{"compound": "TaP", "space_group": "P63/mmc", "method": "DFT-r2SCAN", "remark": "doubtful", "electron-phonon coupling constant λ": 0.411}
{"compound": "orthorhombic SiSr", "space_group": "Cmcm", "system": "on the lattice of BaSi", "method": "DFT-PBEsol", "electron-phonon coupling constant λ": 0.283, "electrons' mean free path at 300 K [nm]": 7.777}
{"compound": "C15 Laves phase TaV2", "system": "at 6 GPa", "method": "DFT-PBEsol", "electron-phonon coupling constant λ": 0.818, "electrons' mean free path at 300 K [nm]": 1.726}
{"compound": "orthorhombic BaSi", "space_group": "Cmcm", "method": "DFT-PBEsol", "remark": "doubtful", "electron-phonon coupling constant λ": 0.218, "electrons' mean free path at 300 K [nm]": 8.055}
{"compound": "B19 IrMo", "space_group": "Pmma", "method": "DFT-PBEsol", "electron-phonon coupling constant λ": 0.467, "electrons' mean free path at 300 K [nm]": 7.811}
{"compound": "rock-salt LaSe", "space_group": "Fm-3m", "lab value": "electron–phonon coupling constant = 0.42 (by McMillan's formula, quoted in Table S2 with specific-heat data)", "method": "DFT-r2SCAN", "electron-phonon coupling constant λ": 0.457, "electrons' mean free path at 300 K [nm]": 5.481}
{"compound": "face-centered cubic Pt", "system": "-0.8% uniaxial strain along [110]", "lab value": "unstrained Pt (Fm-3m): electron–phonon coupling constant = 0.6 (empirical, from tunnelling, Tc and specific heat)", "method": "DFT-r2SCAN", "electron-phonon coupling constant λ": 0.698, "electrons' mean free path at 300 K [nm]": 5.083}
{"compound": "AuCu3-type In3Sc", "space_group": "Pm-3m", "system": "on the lattice of YIn3", "method": "DFT-r2SCAN", "electron-phonon coupling constant λ": 0.677, "electrons' mean free path at 300 K [nm]": 6.484}
{"compound": "YPt3", "space_group": "Pm-3m", "system": "on the lattice of ScPt3", "method": "DFT-PBEsol", "electron-phonon coupling constant λ": 0.226, "electrons' mean free path at 300 K [nm]": 14.54}
{"compound": "rock-salt LaS", "space_group": "Fm-3m", "system": "at 0.5 GPa", "method": "DFT-PBEsol", "electron-phonon coupling constant λ": 0.346, "electrons' mean free path at 300 K [nm]": 8.201}
{"compound": "A15 AlMo3", "method": "DFT-PBEsol", "electron-phonon coupling constant λ": 0.295, "electrons' mean free path at 300 K [nm]": 7.962}
{"compound": "WNb", "space_group": "Pm-3m", "system": "on the lattice of WMo", "method": "DFT-PBEsol", "electron-phonon coupling constant λ": 0.239, "electrons' mean free path at 300 K [nm]": 20.66}
{"compound": "face-centered cubic Au", "lab value": "electron–phonon coupling constant = 0.13 (femtosecond pump-probe reflectivity)", "method": "DFT-r2SCAN", "electron-phonon coupling constant λ": 0.207, "electrons' mean free path at 300 K [nm]": 30.70}
{"compound": "L12 Ir3Zr", "method": "DFT-PBEsol", "electron-phonon coupling constant λ": 0.394, "electrons' mean free path at 300 K [nm]": 10.36}
{"compound": "B2 CuPd", "space_group": "Pm-3m", "method": "DFT-r2SCAN", "electron-phonon coupling constant λ": 0.096, "electrons' mean free path at 300 K [nm]": 34.92}
{"compound": "C15 Al2Sr", "method": "DFT-r2SCAN", "electron-phonon coupling constant λ": 0.424, "electrons' mean free path at 300 K [nm]": 8.189}